crystal	symmetry	case	method	V/N [A^3/atom]	experimental value
SrAs	Immm	-	r2SCAN	33	-
TiO2 (titania)	#59	no spin	r2SCAN	11	TiO2 (P42/mnm): volume 10.41 Å³/atom (diffraction)
Sr3MoO6	P1	-	r2SCAN	14	-
BaLa2ZnO5	#140	-	HSE06	15	volume 15.38 Å³/atom (diffraction)
MnCu4Sn	#216	-	r2SCAN	14	-
Y2Ge3Te6	#12	-	r²SCAN+rVV10	31	-
MgHfNb7C6As4	#6	-	r2SCAN	15	-
ThHfSi2O8	#15	-	r2SCAN	12	-
Al2GeSe	I-42d	-	HSE06+D3	23	-
PdWO4	#2	-	r²SCAN+U	13	-
Li2IrGe	F-43m	-	PBEsol	13	-
ordered Hf0.75Ti0.25O2	#121	-	r2SCAN	11	-
BTe	#12	-	HSE06+D3	20	-
Mg8TiHg7	#160	-	r2SCAN	20	-
Ag16PbMg7Ge8Se32	#1	-	HSEsol	25	-
Ta3W4C3	#129	-	r2SCAN	13	-
UNbC2	#166	-	r2SCAN	13	-
Sc3Ir2Si3	#63	-	r2SCAN	17	-
MgTi4C2N3	#156	-	r2SCAN	10	-
La3ThW6O24	#2	-	HSE06	15	-
Ce5Sn4	#193	-	r2SCAN	30	Ce5Sn4 (Pnma): volume 31.38 Å³/atom (diffraction)
Rh3In5GaTe	#42	-	r2SCAN	20	-
Ti4VAl10Ge5	#87	-	r2SCAN	15	-
ScTe2	P-3m1	-	LDA	27	-
Cu2SnS3	Cc	-	r²SCAN+rVV10	20	volume 20.06 Å³/atom (293 K, diffraction)
Hg(HF2)F·H2O	#11	-	r²SCAN+rVV10	9	-
BaO (barium monoxide)	#194	-	r2SCAN	25	-
Li2MoO4	R-3	-	r²SCAN+U	13	volume 13.49 Å³/atom (150 K, diffraction)
K3Hf6N8	#162	-	r2SCAN	15	-
BeBCN3	#20	-	r2SCAN	6	-
K2SrO2	#60	-	HSE06	22	-
Co3AlSi4	#166	-	r2SCAN	12	-